DFT results

Formula & Space group & Case & Functional & Remark & Result & experimental value \\
\hline
Cd2ZnSeTe2 & Imm2 & - & PBEsol & - & B_0 47 GPa & - \\
Co3Ni5 & P2/m & - & optB88-vdW & - & total magnetic moment per atom 1.0 μB/atom & - \\
Mg5CdS2Se4 & P1 & - & MACE-MPA-0 (machine-learned potential) & - & enthalpy of formation -1.2 eV/atom & - \\
Mg3NBi & Pm-3m & - & GAM & - & polycrystalline P-wave velocity 4.771 km/s; transverse wave speed c_T in a polycrystalline solid 2.875 km/s; θ_D^el 360.7 K & - \\
AuSnBi & F-43m & - & PBEsol+SOC & doubtful & density of states within about 0.2 eV of the Fermi energy 0.373 states/eV per atom & - \\
CuPtAl2 & Cmmm & - & MACE-MPA-0 (machine-learned potential) & - & enthalpy of formation -0.6 eV/atom & - \\
lanthanum sulfide (La2S3) & R-3c & - & HSE06 & - & atomic volume 30 A^3/atom & La2S3 (Pnma): volume = 25.78 Å³/atom (diffraction) \\
Ti2Al & Immm & - & PBEsol+SOC & - & density of states within about 0.2 eV of the Fermi energy 0.803 states/eV per atom; Fermi velocity averaged over the Fermi surface 2.458 10⁵ m/s & - \\
ordered SnS0.2Se0.2Te0.6 & Cm & - & PBEsol & without LO-TO splitting & highest optical phonon frequency at Γ 190 cm^-1 & - \\
BaLiSi & P6_3/mmc & - & r²SCAN & - & ρλ product along [001] 20.19 10⁻¹⁶ Ω m² & - \\
La2ZrN3 & P-3m1 & - & HSE06 & - & enthalpy of formation -1.5 eV/atom & - \\
Br3F & Cmc2_1 & - & r²SCAN+D3(BJ) & - & atomic volume 28 A^3/atom & - \\
Pb4SeS2Te & Pmmm & - & PBEsol & without LO-TO splitting & highest optical phonon frequency at Γ 196 cm^-1 & - \\
magnesium hexafluorostannate (MgSnF6) & C2/m & - & r²SCAN & - & atomic volume 14 A^3/atom & - \\
ordered ScAl0.5In1.5Se3 & Cm & - & r²SCAN & - & Poisson's ratio ν_H in the Hill approximation 0.234; polycrystalline P-wave velocity 2.745 km/s; transverse wave speed c_T in a polycrystalline solid 1.617 km/s; θ_D^el 179.1 K & - \\
ZrCuSn & P-6m2 & on the lattice of ZrCuGa & PBEsol & - & density of states within about 0.4 eV of the Fermi energy 0.415 states/eV per atom; orientationally averaged unscreened plasma frequency 2.167 eV; free-carrier plasma energy in the ab plane 2.133 eV; bare c-axis plasma frequency ω_p,c 2.234 eV; direction-averaged ρλ 26.16 10⁻¹⁶ Ω m²; ρ_0λ within the basal plane 27.12 10⁻¹⁶ Ω m² & - \\